Crystal & Space group & observed & Functional & net spin moment [μ_B/atom] \\
\hline
Fe$_{2}$O$_{3}$ & Pna2$_{1}$, #33 & Fe2O3 (Pna21): saturation moment per atom 0.09378 μB (nanostructure, 5 K, SQUID magnetometry) & r2SCAN+U & 0.00 \\
La$_{3}$PdSi$_{2}$ & Pnma, #62 & - & r2SCAN meta-GGA & 0.16 \\
Ba$_{4}$ZnGa & P4/mmm, #123 & - & r2SCAN+rVV10 & 0.04 \\
La$_{2}$CoCuC & P4/mmm, #123 & - & r2SCAN meta-GGA & 0.00 \\
Y$_{5}$Co$_{2}$Ir & I4/mcm, #140 & - & r2SCAN meta-GGA & 0.00 \\
Na3YbAt6 & C2 & - & r2SCAN+rVV10 & 0.00 \\
RbFeP$_{3}$O$_{9}$ & P1, #1 & - & r2SCAN+U & 0.00 \\
β-Na$_{2}$MnP$_{2}$O$_{7}$ & - & - & r2SCAN+U & 0.00 \\
ZnNiTiO4 & Imma & - & r2SCAN+U & 0.00 \\
K$_{2}$IrBr$_{4}$F$_{2}$ & C2/m, #12 & - & r2SCAN+rVV10 & 0.00 \\
Hf2NbMn3 & Amm2 & - & r2SCAN meta-GGA & 0.00 \\
ScZr$_{2}$As & Cmcm, #63 & - & r2SCAN meta-GGA & 0.00 \\